Calculated properties

formula	symmetry	lab value	functional	V/N [Å³/atom]
HgK<sub>2</sub>Se<sub>4</sub>	I-42d	-	r²SCAN	45.7
AlPO4	P21	AlPO4 (P3121): volume = 12.86 Å³/atom (diffraction)	r²SCAN	15.3
Fe<sub>8</sub>Mn<sub>3</sub>MgO<sub>16</sub>	Pm	-	r2SCAN+U	11.0
OsSrCsO<sub>4</sub>	P4/nmm	-	r²SCAN	15.8
Ta<sub>4</sub>GeAs<sub>3</sub>	Pmm2	-	r²SCAN	17.4
Nb<sub>3</sub>KO<sub>8</sub>	P2<sub>1</sub>/m	Nb3KO8 (Cmcm): volume = 14.91 Å³/atom (diffraction)	r2SCAN+rVV10	15.3
RuMn<sub>4</sub>B<sub>2</sub>P	I4/mcm	-	r²SCAN	10.7
Ca2Re2Si2B	I4/mmm	-	r²SCAN	18.4